First-principles data

HSE06 predicts that aeschynite-type CaTa<sub>2</sub>O<sub>6</sub> (remark: without LO-TO splitting) has a highest Γ-point phonon frequency of 922 1/cm.

HSE06 predicts that LaLuO<sub>3</sub> in Pnma (remark: without LO-TO splitting) has a highest Γ-point phonon frequency of 632 1/cm.

r²SCAN gives Ba<sub>3</sub>V<sub>4</sub>O<sub>13</sub> in C2/c (remark: without LO-TO splitting) a highest Γ-point phonon frequency of 968 1/cm. When Ba3V4O13 (C2/c) is measured, the highest zone-centre phonon is 967 cm⁻¹ (powder, nanostructure, Raman).

r²SCAN predicts that BaSiO3 in R-3m (remark: without LO-TO splitting) has a highest Γ-point phonon frequency of 802 1/cm.

r²SCAN gives beta-Y2Si2O7 in C2/m (remark: without LO-TO splitting) a highest Γ-point phonon frequency of 1081 1/cm.

r²SCAN gives Zn<sub>3</sub>V<sub>2</sub>O<sub>8</sub> in Cmce (remark: without LO-TO splitting) a highest Γ-point phonon frequency of 899 1/cm.

r²SCAN predicts that ordered In<sub>0.5</sub>GaAl<sub>0.5</sub>O<sub>3</sub> in Cm (remark: without LO-TO splitting) has a highest Γ-point phonon frequency of 749 1/cm.

r2SCAN+U predicts that NiZr(BO<sub>3</sub>)<sub>2</sub> in R-3 (remark: without LO-TO splitting) has a highest Γ-point phonon frequency of 1234 1/cm.

HSE06 predicts that Tl<sub>4</sub>V<sub>2</sub>O<sub>7</sub> in P-3m1 (remark: without LO-TO splitting) has a highest Γ-point phonon frequency of 920 1/cm.

HSE06 predicts that TeO3 in R-3c (remark: without LO-TO splitting) has a highest Γ-point phonon frequency of 895 1/cm.

r²SCAN predicts that ScGa(BO<sub>3</sub>)<sub>2</sub> in R-3 (remark: without LO-TO splitting) has a highest Γ-point phonon frequency of 1243 1/cm.

HSE06+D3 gives ZrSnO<sub>3</sub> in R-3 (remark: without LO-TO splitting) a highest Γ-point phonon frequency of 689 1/cm.

r2SCAN+rVV10 predicts that sulvanite-type Cu<sub>3</sub>VTe<sub>4</sub> in P-43m (remark: without LO-TO splitting) has a highest Γ-point phonon frequency of 294 1/cm.

HSE06 predicts that Pr<sub>3</sub>Re<sub>2</sub>O<sub>9</sub> in P-1 (remark: without LO-TO splitting) has a highest Γ-point phonon frequency of 798 1/cm.

r²SCAN gives TeSO<sub>4</sub> in Cc (remark: without LO-TO splitting) a highest Γ-point phonon frequency of 1028 1/cm.

r2SCAN+U predicts that MgMnO<sub>3</sub> ilmenite (remark: without LO-TO splitting) has a highest Γ-point phonon frequency of 689 1/cm.

r²SCAN predicts that orthorhombic Bi<sub>2</sub>SiO<sub>5</sub> in Cmc2<sub>1</sub> (remark: without LO-TO splitting) has a highest Γ-point phonon frequency of 1032 1/cm.

HSEsol predicts that olivine-type Cd<sub>2</sub>GeO<sub>4</sub> in Pnma (remark: without LO-TO splitting) has a highest Γ-point phonon frequency of 777 1/cm.

r²SCAN predicts that Ruddlesden-Popper Ba<sub>2</sub>SnO<sub>4</sub> in I4/mmm (remark: without LO-TO splitting) has a highest Γ-point phonon frequency of 605 1/cm.

HSE06 gives LaY3Sc4O12 in Pm (remark: without LO-TO splitting) a highest Γ-point phonon frequency of 672 1/cm.

HSE06 predicts that cubic SrTiO<sub>3</sub> (remark: without LO-TO splitting) has a highest Γ-point phonon frequency of 536 1/cm. In experiments on it, the highest zone-centre phonon is 544 cm⁻¹ (cubic perovskite, single crystal, 300 K, infrared ellipsometry).

r²SCAN predicts that BaNd<sub>2</sub>O<sub>4</sub> in Pnma (remark: without LO-TO splitting) has a highest Γ-point phonon frequency of 562 1/cm.

HSE06 predicts that Ca<sub>2</sub>ZrO<sub>4</sub> in Pbam (remark: without LO-TO splitting) has a highest Γ-point phonon frequency of 661 1/cm.

r²SCAN gives AgTaN<sub>2</sub> in I-42d (remark: without LO-TO splitting) a highest Γ-point phonon frequency of 950 1/cm.

r2SCAN0 predicts that Sr2Zr7O16 in R-3 (remark: without LO-TO splitting) has a highest Γ-point phonon frequency of 802 1/cm.

HSE06 predicts that BaLa<sub>2</sub>ZnO<sub>5</sub> in I4/mcm (remark: without LO-TO splitting) has a highest Γ-point phonon frequency of 630 1/cm.

r²SCAN gives Ag<sub>2</sub>GeS<sub>3</sub> in Cmc2<sub>1</sub> (remark: without LO-TO splitting) a highest Γ-point phonon frequency of 415 1/cm.

r²SCAN predicts that ordered Zr<sub>0.75</sub>Ti<sub>0.25</sub>O<sub>2</sub> in I-42m (remark: without LO-TO splitting) has a highest Γ-point phonon frequency of 747 1/cm.

HSE06 predicts that zircon-type TaBO<sub>4</sub> (remark: without LO-TO splitting) has a highest Γ-point phonon frequency of 1014 1/cm.

r2SCAN+rVV10 predicts that ordered Mg<sub>0.5</sub>Cd<sub>0.5</sub>Te in P-4m2 (remark: without LO-TO splitting) has a highest Γ-point phonon frequency of 260 1/cm.

r²SCAN predicts that HfZrO4 in Cmmm (remark: without LO-TO splitting) has a highest Γ-point phonon frequency of 790 1/cm.

r²SCAN predicts that BaAu<sub>2</sub>O<sub>4</sub> in I4<sub>1</sub>/a (remark: without LO-TO splitting) has a highest Γ-point phonon frequency of 625 1/cm.